With HSE12, we obtain for BaMgAu2Ga (I-4m2) a calculated band gap of 0.00 eV.

With r²SCAN+SOC, we obtain for CdMg2PtSr (No. 107) (lattice parameters set to SrMg2PtIn values) a density of states within about 0.2 eV of the Fermi level of 0.470 states/eV per atom.

With LMBJ, we obtain for NbRhPb (F-43m) a calculated smallest direct gap of 0.992 eV.

With DD-RSH-CAM, we obtain for ordered Cs0.25Rb0.5K0.25H (No. 123) (ε_biax = -3% in the (001) plane) a calculated smallest direct gap of 4.853 eV.

With rMS-RPBEl, we obtain for PbSi3 (No. 12) a density of states within about 0.2 eV of the Fermi level of 0.060 states/eV per atom.

Calculations on F3Mn (No. 221) with SevenNet-l3i5 (machine-learned potential) yield a volume of 14.8 Å³ per atom. In the lab, F3Mn (C2/c) shows a volume of 12.55 Å³/atom (diffraction).

With PET-MAD-S 1.6 (machine-learned potential), we obtain for Cu2SnTe3 (No. 44) (ε_biax = +1.6% in the (001) plane) a volume of 29.1 Å³ per atom.

With MS-PBEl, we obtain for BaBiLi2P (No. 107) a density of states within about 0.2 eV of the Fermi level of 0.101 states/eV per atom.

With PBEsol, we obtain for Ag3Te4Ti (No. 215) a bulk modulus of 16 GPa.

With HSE06, we obtain for CdK2Te2 (No. 72) a calculated band gap of 2.67 eV.

With PET-OMat-S (machine-learned potential), we obtain for AlGaLu3N5 (No. 107) a volume of 12.1 Å³ per atom.

Calculations on SnGe4Si (Imm2) (at 3 GPa) with r2SCAN yield a volume of 23.3 Å³ per atom.

Calculations on AlSnTi2 (No. 119) with HSE06 yield a calculated band gap of 0.00 eV.

With HISS, we obtain for Mn3SnAs (P-4m2) a net magnetic moment of 0.00 μB per atom.

Calculations on As2BaMnNi (No. 22) with PBEsol yield a density of states within about 0.4 eV of the Fermi level of 0.718 states/eV per atom, a spin polarisation near the Fermi level of 19.67 % and a largest spin moment on one atom of 2.861 μB.

With r2SCAN, we obtain for ordered TiSi0.5Ge1.5 (No. 8) a formation energy of -0.24 eV per atom.